Simulation summary

In the lab, Mg3Pt (P63/mmc) shows a volume of 18.87 Å³/atom (diffraction). r2SCAN meta-GGA gives hexagonal Mg₃Pt [P6₃cm, #185] a cell volume per atom of 19 Å³/atom.
r2SCAN+rVV10 predicts that C12H21ClN2O [P-1] has a cell volume per atom of 8 Å³/atom.
HSE06 hybrid DFT predicts that orthorhombic PuFeH₅ [Immm, #71] has a theoretical energy band gap of 1.6 eV.
r2SCAN meta-GGA gives orthorhombic Bi₂CuMnS₅ [Cmc2₁, #36] a size of the spin moment per manganese atom with spin-orbit interaction included of 3.85 μB and a total spin magnetization with SOC of 3.98 μB per formula unit.
r2SCAN+rVV10 predicts that orthorhombic KNa₄GeAs₃ [Pnma, #62] has a 3p-projected electron count per K site in the occupied bands of 6.0, a K 3p-band center vs. VBM (occupied states) of -14.35 eV, a 4s-projected electron count per Ge site in the occupied bands of 1.3, a Ge 4s-band center vs. VBM (occupied states) of -9.19 eV, a 4p-projected electron count per Ge site in the occupied bands of 2.7 and a 4s-projected electron count per As site in the occupied bands of 1.7.
r2SCAN meta-GGA predicts that ScMgAu4 [C2/m] has a N(E_F) with SOC of 0.41 per eV per atom.
r2SCAN meta-GGA predicts that tetragonal NdGdOs₂P₂O₂ [P4mm, #99] has a magnitude of the Gd spin magnetic moment with spin-orbit coupling, excluding Nd 4f moments of 6.83 μB.
r2SCAN meta-GGA gives tetragonal Ca₆AgAu [I4/mmm, #139] a mean Bader charge on calcium atoms of 0.67 e, a mean Bader charge on silver atoms of -1.88 e and a mean Bader charge on gold atoms of -2.14 e.
r2SCAN meta-GGA gives tetragonal Sc₅Co₂Bi [I4/mcm, #140] an average volume of scandium atoms by Bader partitioning of 13.8 Å³, an average volume of cobalt atoms by Bader partitioning of 26.4 Å³ and an average volume of bismuth atoms by Bader partitioning of 43.8 Å³.
r2SCAN meta-GGA gives FeCo2Al3 [P4/mmm] a CIELAB lightness of 76, a CIELAB red-green coordinate a* of -1, a b* value of 7 and a chroma in the CIE L*a*b* colour space of 7.
r2SCAN+rVV10 shifted to the HSE06 gap gives triclinic C₁₀H₂₆O₆P₂Sn [P1̄, #2] a direct optical absorption onset E_onset at 1 μm⁻¹ of 6.99 eV, a theoretical absorption edge offset above E_g of 0.12 eV, a direct optical absorption onset E_onset at 10 μm⁻¹ of 7.04 eV, a direct-transition absorption coefficient α(589 nm) of 0.00 per μm and an ideal solar cell efficiency η (thickness L = 0.5 μm, direct absorption) of 0.0 %.
r2SCAN meta-GGA gives orthorhombic GdNi₂Hg [Pmma, #51] a ρλ along the worst axis of 18.3 ×10⁻¹⁶ Ω m².
r2SCAN meta-GGA gives tetragonal Sc₂Rh₄Pt₂B [I4/mmm, #139] a N(E_F) with SOC of 0.71 per eV per atom and a cohesive energy with SOC of 5.98 eV per atom.
r2SCAN meta-GGA gives Y2NiSn4 [Amm2] an average interband ε₂ between 800 and 2500 nm of 28.
r2SCAN meta-GGA predicts that VCr4Mn5 [P4/mmm] (remark: metallic, and in good metals electrons carry most of the heat) has a bulk-to-shear modulus ratio of 1.21, a v_l of 5.43 km/s, a v_t of 3.41 km/s, a mean sound velocity v_m of 3.75 km/s, a Debye temperature of 464 K and a κ_L,min of 1.2 W/m-K.
r2SCAN meta-GGA gives BaSr2Au4 [Immm] a CIELAB lightness of 73, a CIELAB red-green coordinate a* of -6, a b* value of 1 and a chroma in the CIE L*a*b* colour space of 6.
r2SCAN meta-GGA gives hexagonal ErAuSn [P6₃mc, #186] an elastic tensor component C11 of 165 GPa, an elastic tensor component C12 of 89.4 GPa, an elastic tensor component C13 of 44.5 GPa, an elastic tensor component C33 of 128 GPa and an elastic tensor component C44 of 55.0 GPa.
r2SCAN meta-GGA gives orthorhombic TaW₅ [Cmmm, #65] an average volume of tantalum atoms by Bader partitioning of 13.9 Å³ and an average volume of tungsten atoms by Bader partitioning of 16.6 Å³.
r2SCAN meta-GGA predicts that triclinic CoMnS₃ [P1̄, #2] has a K_0 of 58 GPa.
r2SCAN+rVV10 gives triclinic C₁₄H₂₈N₂O₈ [P1̄, #2] an elastic tensor component C45 of 6.7 GPa, an elastic tensor component C46 of -1.7 GPa and an elastic tensor component C56 of -1.0 GPa.
r2SCAN meta-GGA predicts that tetragonal CaMg₄Au₂ [P4₂/mnm, #136] has a width of the photon-energy range with hyperbolic dispersion of 0.00 eV and an average interband ε₂ between 800 and 2500 nm of 53.
r2SCAN meta-GGA predicts that pyrochlore Gd₂Hf₂O₇ has an elastic tensor component C11 of 322 GPa, an elastic tensor component C12 of 112 GPa and an elastic tensor component C44 of 99.3 GPa.
r2SCAN meta-GGA predicts that tetragonal NH₄CsBr₂ [I4₁/amd, #141] has an E_hull of 30 meV atom⁻¹, a cohesive energy per atom of 3.09 eV per atom and a D_calc of 2.90 g/cc.
r2SCAN meta-GGA gives tetragonal YNi₂Al₂ [I4/mmm, #139] a ρλ along the worst axis of 16.2 ×10⁻¹⁶ Ω m².
r2SCAN meta-GGA predicts that cubic BaRh₄As₁₂ [Im3̄, #204] has a highest NQR transition frequency for As of 45.4 MHz.
r2SCAN+rVV10 shifted to the HSE06 gap predicts that monoclinic Ca₃PBr₃ [P2₁/m, #11] has a theoretical absorption edge offset above E_g of 0.18 eV, a direct optical absorption onset E_onset at 10 μm⁻¹ of 3.36 eV, a direct-transition absorption coefficient α(589 nm) of 0.00 per μm and an ideal solar cell efficiency η (thickness L = 0.5 μm, direct absorption) of 6.6 %.
r2SCAN meta-GGA predicts that rhombohedral La₃Ni₇Ru₂ [R3̄m, #166] has a shortest Ni–Ni distance of 2.51 angstrom, a minimum Ni–Ru interatomic distance of 2.52 angstrom, a minimum La–Ni interatomic distance of 2.89 angstrom and a minimum La–Ru interatomic distance of 2.91 angstrom.
r2SCAN + spin-orbit coupling gives triclinic Bi₁₄CrO₂₄ [P1, #1] a VB spin splitting of 51 meV, a conduction-band spin splitting of 30 meV and a spin-splitting coefficient α for conduction electrons of 0.12 eV Å.
r2SCAN+rVV10 predicts that orthorhombic BaLa₂CuS₄ [Cmcm, #63] has a Fermi-level density of states of 0.25 per eV per atom.
r2SCAN meta-GGA gives Zr2CuAl3 [P6/mmm] a mean Bader charge on zirconium atoms of 1.22 e, a mean Bader charge on copper atoms of -1.61 e and a mean Bader charge on aluminum atoms of -0.28 e.
r2SCAN meta-GGA gives orthorhombic ordered BaGe₁.₅Si₀.₅ [Fmmm, #69] an average volume of barium atoms by Bader partitioning of 28.3 Å³, an average volume of germanium atoms by Bader partitioning of 28.6 Å³ and an average volume of silicon atoms by Bader partitioning of 25.3 Å³.
r2SCAN+rVV10 shifted to the HSE06 gap predicts that triclinic C₁₄H₁₁FN₂OS [P1̄, #2] has a zero-frequency electronic refractive index of 1.81, a high-frequency dielectric constant of 3.29, an index of refraction n for 589 nm light of 1.88, an optical birefringence (λ → ∞) of 0.375, a birefringence value (Δn) at λ = 589 nm of 0.437 and a ν_d of 16.